[r²SCAN] Fe₇Mn₂O₁₇Sr₄ (P1): maximum local spin moment = 4.260 μ_B
[GGA-PBE] GePb₃ (P-4m2), at 2 GPa: length of lattice vector a = 4.656 Å, lattice parameter c = 6.705 Å, crystal density = 7.933 g cm⁻³, ⟨dNN⟩ = 2.825 Å, smallest first-neighbour distance of germanium = 2.778 Å, maximum distance from Ge to its first-shell neighbors = 2.778 Å
[GGA-PBEsol] rutile TiO2 (P42/mnm), -0.5% biaxial strain in the (001) plane: calculated E_gap = 1.86 eV; vs measured: unstrained TiO2 (rutile, P42/mnm): band gap 3.1 eV (nominal reported gap)
[GGA-PBEsol] B₂GaN₃ (Imm2), (001) biaxial strain, ε = -0.8%: volume = 7.3 A^3/atom
[r²SCAN] Al2CoCu (P4/mmm), +2.4% uniaxial strain along [110]: electronic density of states near the Fermi level (within about 0.2 eV) = 0.495 states/eV per atom, average electron speed at the Fermi level = 4.253 10⁵ m/s, ΔE vs. the undeformed cell = 4.419 meV/atom, uniaxial tensile stress (negative in compression) = 4.934 GPa
[LAK] Ge₂NbTi (Cmmm), (001) biaxial strain, ε = -1.5%: volume = 16.7 A^3/atom
[r²SCAN] kesterite-type Cu₂S₄SnZn, (001) biaxial strain, ε = +1%: volume = 20.0 A^3/atom; vs measured: unstrained Cu2S4SnZn (I-4): volume 20.02 Å³/atom (293 K, diffraction)
[PET-MAD-S 1.6+D3(BJ) (machine-learned potential)] ordered GaTe₀.₂₅Se₀.₇₅ (P3m1): minimum optical phonon frequency ω_min at the Γ point (imaginary modes negative) = 18.61 1/cm